We ran DFT-r2SCAN on V(O)⁰ (next to 2 Fe) in SnFe2Sr3O9 (P-3) (45-atom cell) and found that its mean outward shift of the defect site's first shell of neighbours is 0.096 Å and its largest shift of a host atom is 0.412 Å.
We ran PBEsol+DMFT on As(Sb) in MnCa2SbO6 (C2/m) (1 in 4) (remark: not the ground state) and found that its largest lasting moment of a d shell in the paramagnet is 3.881 μB and its largest instantaneous moment of a d shell is 3.962 μB.
When Ir4InSe8 (I-4m2) is calculated with DFT-PBEsol, the density of states within about 0.4 eV of the Fermi level is 0.497 states/eV per atom.
We ran DFT-r2SCAN on NiTe5 (P2/m) and found that its calculated band gap is 0.00 eV.
We ran DFT-PBEsol on InLu2F7 (Cmmm) and found that its calculated band gap is 4.10 eV.
When Ag substituting for Pt (site 1 of 4) in La3YPt8 (Cm) (1 in 24) is calculated with DFT-HSE06, the density of states within about 0.4 eV of the Fermi level is 0.357 states/eV per atom.
We ran HLE16 on v(O)⁰ (1-fold site) in VCdO3 (Pnma) (40-atom cell) and found that its net spin moment of the cell is 9.998 μB and its largest spin moment on one atom is 2.122 μB.
When a sheet of HfSeTe (C2/m) (1 layer) is calculated with r²SCAN+D3(BJ), the electron affinity is 4.80 eV.
When Bi(Te) (site 6 of 7) in TiZr3SeTe7 (P3m1) (1 in 21) is calculated with r²SCAN+D3(BJ), the lattice constant a is 3.901 Å, the lattice constant c is 26.24 Å, the mean distance from the doped site to its 3 nearest neighbours is 2.986 Å and the change in volume per atom is -0.815 %.
When a neutral Cr vacancy (site 2 of 2) in Ba3Cr2S6 (R-3c) (44-atom cell, from the pure elements) is calculated with DFT-r2SCAN (remark: not the ground state), the formation energy is 5.60 eV.
We ran HSE12 on the CrTa12 (10-11) surface (R-3m) (4.6 Å film) and found that its density of states within about 0.2 eV of the Fermi level is 0.655 states/eV per atom.
We ran DFT-PBEsol on V(Ge)⁰ (site 2 of 2) in YGe2TaO8 (I-4) (24-atom cell, from the pure elements) and found that its formation energy is 10.80 eV.
When the (0001) surface of MgCoO3 (R-3) (18.0 Å film) is calculated with DFT-HSE06, the electron affinity is 8.19 eV.
We ran LAK on the (100) surface of SrCaGe (P4/nmm) (17.1 Å film) (remark: doubtful: it includes the strain energy of another functional's geometry) and found that its surface energy is 0.68 J/m2.
We ran optB88-vdW on C40 tungsten disilicide and found that its volume is 13.8 Å³/atom. When WSi2 (I4/mmm) is measured, the volume is 13.48 Å³/atom (diffraction).
When AuRu2Y5 (Fmmm) is calculated with DFT-r2SCAN, the density of states within about 0.4 eV of the Fermi level is 0.759 states/eV per atom.
We ran DFT-PBEsol on a (110) film of SrLa2 (about 8 Å thick, with Eu for the outermost Sr) and found that its mean distance to the nearest neighbour is 3.508 Å, its height between the outermost atoms is 5.561 Å and its distance from a replaced site to the nearest atom of the rest of the film is 3.835 Å.
We ran DFT-r2SCAN on VCoSrBaO6 (F-43m) and found that its bulk modulus is 185 GPa.
When the Co2CaBP (100) surface (I4mm) (5.4 Å film) is calculated with PBEsol+DMFT, the largest lasting moment of a d shell in the paramagnet is 0.294 μB, the largest instantaneous moment of a d shell is 1.406 μB and the mass enhancement of the quasiparticles is 1.412.
We ran SevenNet-0 (machine-learned potential) on La3Co2Ge4 (C2/m) and found that its volume is 21.4 Å³/atom.
We ran SevenNet-0 (machine-learned potential) on V(Nb)⁰ in Nb2LiO4 (Pnnm) (28-atom cell, from the pure elements) and found that its formation energy is 3.79 eV.
We ran DFT-HSE06 on the PdPt2Ti2 (100) surface (P4/mbm) (10.9 Å film) and found that its calculated band gap is 0.00 eV.
When the cuprous oxide (100) surface (Cmcm) (11.0 Å film) is calculated with r²SCAN+rVV10, the ionization potential is 5.30 eV. In the lab, Cu2O (Pn-3m) shows an ionisation energy of 5.15 eV (photoemission threshold).
We ran DFT-r2SCAN on Ru3Cr (P63/mmc) and found that its density of states within about 0.4 eV of the Fermi level is 1.002 states/eV per atom.